First-principles data

At the GGA-PBEsol level, HfSnSi₂O₈ (I4̄m2) (-1.5% strain applied along the [001] axis) shows a harmonic mean of the directional hole effective masses of 2.223 m0, a strain energy per atom of 2.958 meV per atom and a uniaxial stress (tension positive) of -5.760 GPa.
According to HSE06@PBE, the indium gallium aluminum nitride In₂GaAlN₄ (Pm) (+2% uniaxial deformation along [001], cell otherwise fixed) has a calculated band gap of 1.63 eV.
According to GGA-PBE, the manganese sulfide MnS₂ (Pnnm) (+1.5% uniaxial deformation along [100], cell otherwise fixed) has a calculated band gap of 0.00 eV. In the lab, unstrained MnS2 (Pa-3) shows a band gap of 2.0 eV (approximate value quoted from Zhou et al.).
At the LDA level, LiH2N (P42/ncm) shows a calculated lowest direct bandgap of 3.313 eV.
At the GGA-PBEsol level, the scandium indium nitride Sc₅InN₆ (C2/m) (-1% (100) biaxial strain) shows a maximum first-shell bond length around scandium of 2.250 Å and an out-of-plane strain ε⊥ for the (100) orientation of 0.562 %.
At the GGA-PBEsol level, Ti4Co5Ni (P4/mmm) (+1% biaxial strain in the (110) plane) shows an atomic volume of 12.3 A^3/atom.
According to GGA-PBEsol, a free-standing 2D crystal of SnMoSe₃Te has a formation enthalpy of -0.17 eV atom⁻¹.
According to HSE06@PBE, the indium gallium aluminum antimonide InGaAl₈Sb₁₀ (Cm) has a calculated band gap of 1.36 eV.
At the MACE-MPA-0 (machine-learned potential) level, Hf₄ZrC₂N₃ (Imm2) (-1% (001) biaxial strain) shows a strain energy per atom of 4.495 meV per atom and a mean in-plane stress (negative in compression) of -6.055 GPa.
At the GGA-PBE level, L12 Fe3Pt (Pm-3m) (-1% biaxial strain in the (001) plane) shows a lowest Γ-point phonon frequency excluding acoustic modes (imaginary reported as negative) of 127.2 1/cm.
At the PBE+D2 level, Al₄N₃As (Amm2) (remark: doubtful: it includes the strain energy of another functional's geometry) shows a formation enthalpy of -0.89 eV atom⁻¹.
According to rigid-ion Morse (force field), Ti₂SiGeO₈ (Immm) (+0.5% (001) biaxial strain) has an atomic volume of 9.7 A^3/atom.
At the PET-MAD-S 1.6 (machine-learned potential) level, SrHfBi2Sb4 (P4/mmm) (+1% biaxial strain in the (001) plane) shows a strain energy per atom of 1.493 meV per atom and a mean in-plane stress (negative in compression) of 0.842 GPa.
At the MACE-MPA-0+D3(BJ) (machine-learned potential) level, BiSb₃Se₃Te₃ (R3m) shows a lowest Γ-point phonon frequency excluding acoustic modes (imaginary reported as negative) of 22.42 1/cm.
According to MACE-MPA-0 (machine-learned potential), the indium aluminum gallium selenide InAl₂GaSe₆ (R3) has a C44 of 16.55 GPa, a Poisson's ratio νH in the Hill approximation of 0.346, a polycrystalline longitudinal sound velocity of 4.184 km/s, a transverse sound velocity vt of the polycrystalline aggregate of 2.030 km/s and a Debye temperature from elastic constants of 240.7 K.
At the GGA-PBEsol level, the tungsten cobalt copper silicide W₈CoCuSi₂ (P422) shows a mass per unit volume of 16.12 g/cm³, an average nearest-neighbor distance of 2.492 Å, an a-axis lattice constant of 5.900 Å, a unit-cell parameter c of 4.880 Å and an avg. NN distance at the Cu site (10 neighbors) of 2.513 Å.
According to PET-OMAD-S (machine-learned potential), the tungsten molybdenum silicide W₂MoSi₆ (C222) (-0.5% (001) biaxial strain) has an atomic volume of 13.2 A^3/atom.
At the PBE0 level, Al₄TeSe₂S (P3m1) (+1.5% (0001) biaxial strain) shows a calculated lowest direct bandgap of 2.817 eV.
At the GGA-PBEsol level, a free-standing 2D crystal of molybdenum oxide MoO₃ (+2.4% in-plane biaxial strain) shows an average nearest-neighbor distance of 1.765 Å, a thickness between the outermost atoms of 6.119 Å, a minimum first-shell distance around Mo of 1.673 Å and a maximum first-shell bond length around molybdenum of 2.212 Å.
According to GGA-PBE, ordered NbS₁.₅Se₀.₅ (P3m1) (remark: doubtful: it includes the strain energy of another functional's geometry) has a formation enthalpy of -1.02 eV atom⁻¹.
According to MACE-MPA-0 (machine-learned potential), La₂GeSiO₇ (Cm) has a B0 of 104 GPa.
According to GGA-PBE, the calcium ruthenium hafnium oxide CaRu₂HfO₆ (R32) has an a-axis lattice constant of 5.662 Å, a unit-cell parameter c of 12.15 Å, a mass per unit volume of 7.633 g/cm³ and an average nearest-neighbor distance of 2.040 Å.
At the HSE06@PBE level, MgSiO₃ (Cm) (5 GPa) shows a calculated lowest direct bandgap of 3.989 eV. In experiments on MgSiO3 (enstatite, Pbca) at ambient pressure, the band gap is 8.8 eV (300 K, normal-incidence specular reflectance).
According to PBE+D3(BJ), the tantalum tungsten sulfide TaWS₄ (P3̄m1) (-1.2% (0001) biaxial strain) has an a-axis lattice constant of 3.189 Å, a unit-cell parameter c of 24.16 Å, a mass per unit volume of 7.695 g/cm³, an average nearest-neighbor distance of 2.428 Å, a minimum first-shell distance around S of 2.413 Å and a maximum first-shell bond length around sulfur of 2.443 Å.
According to GGA-PBEsol, the tin tungsten oxide SnWO₅ (Pm) (under biaxial strain of +1% in the (001) plane, other dimensions fixed) has an average nearest-neighbor distance of 1.903 Å, a minimum first-shell distance around O of 1.804 Å and a maximum first-shell bond length around oxygen of 2.185 Å.
At the BLYP level, ordered Rb₀.₅Li₀.₅Au (P4/mmm) shows a N(E) within ~0.2 eV of EF of 0.163 states/eV per atom.
At the GGA-PBE level, ordered Si₀.₅Ge₀.₅ (Cm) (1 GPa) shows a maximum first-shell bond length around germanium of 2.495 Å and a relative volume change of -1.425 %.
At the revPBE+D3(BJ) level, the aluminum chloride AlCl₃ (C2/m) shows an atomic volume of 21.5 A^3/atom. When it is measured, the volume is 22.09 Å³/atom (diffraction).
At the PET-MAD-S 1.6 (machine-learned potential) level, zinc-blende BP shows an atomic volume of 11.7 A^3/atom. When it is measured, the volume is 11.68 Å³/atom (diffraction).
At the WC level, GaBP2 (P-4m2) (remark: doubtful: the gap is so narrow that the bands may be inverted) shows a harmonic mean of the directional hole effective masses of 0.234 m0.
At the MACE-MPA-0 (machine-learned potential) level, Pb2GaNbO6 (P4/mmm) shows a formation enthalpy of -1.95 eV atom⁻¹.
According to LDA, the tantalum vanadium silicide Ta₂VSi₆ (C222) (+3% (001) biaxial strain) has a N(E) within ~0.2 eV of EF of 0.395 states/eV per atom.